Computed values

At the DFT (r2SCAN) level, MoVP (P-62m) (with the lattice vectors of NbVP) shows a density of states within about 0.2 eV of the Fermi energy of 0.834 states/eV per atom.

According to optB88-vdW, SrMgAu2Ga2 (P-3m1) has a density of states within about 0.2 eV of the Fermi energy of 0.376 states/eV per atom.

At the SCAN+rVV10 level, SnGeSeTe (Pmc21) shows a ΔEf of -0.2 eV per atom.

At the DFT (PBEsol) level, CdHgZnSe3 (P3m1) shows a theoretical band gap Eg of 0.0 eV.

At the DFT (r2SCAN) level, Au3Ag3Sn2 (P-6m2) (on the lattice of Ni3Ag3Sn2) shows a room-temperature resistivity of 6 μΩ cm.

According to WC, Ir3RhP4S4 (R3) (remark: doubtful: it includes the strain energy of another functional's geometry) has a ΔH_mix relative to IrPS (P213) and RhPS (P213) of -0.363 meV/atom.

At the DFT (r2SCAN) level, NaLaZrO4 (P4/nmm) shows a theoretical Eg (direct) of 3.893 eV.

At the DFT (PBEsol) level, CsCd4P3 (P4/mmm) shows a direction-averaged hole mass mh (harmonic mean) of 0.197 mₑ, a Voigt–Reuss–Hill shear modulus of 18.00 GPa, a modulus of elasticity (Hill average) of 45.79 GPa, a single-crystal elastic constant C11 of 84.75 GPa and a single-crystal elastic constant C12 of 18.39 GPa.

At the EV93 level, WMo3SSe7 (P3m1) (pressure: 1.5 GPa) shows a theoretical Eg (direct) of 0.862 eV.

At the DFT (r2SCAN) level, LaPt2Zn2 (P4/mmm) shows a ΔEf of -0.9 eV per atom.

According to hybrid DFT (HSE06), SrSc3Zn2 (P4/mmm) has a theoretical band gap Eg of 0.0 eV.

At the DFT (r2SCAN) level, CoPt3Si8 (Cmmm) shows a ΔEf of -0.4 eV per atom.

At the hybrid DFT (HSE06) level, ordered ZnS0.4Se0.6 (Imm2) (+2.4% uniaxial strain parallel to [010]) shows a theoretical Eg (direct) of 2.602 eV. Experimentally, ZnS0.4Se0.6 (alloy, F-43m) has a band gap of 2.83 eV (film, optical transmittance).

According to hybrid DFT (HSE06), CuVO3 (Cmcm) (remark: doubtful) has a theoretical Eg (direct) of 1.324 eV.

At the DFT (r2SCAN) level, NaLiSn2Cl6 (R3) shows a bulk elastic modulus of 10 GPa.

At the DFT (PBEsol) level, Sr2CaO2ClBr (I4mm) shows a lowest Γ-point phonon frequency excluding acoustic modes (imaginary reported as negative) of 50.23 cm^-1, an average ε∞ of 3.705, a directionally averaged long-wavelength refractive index of 1.925 and a ne − no of 0.015.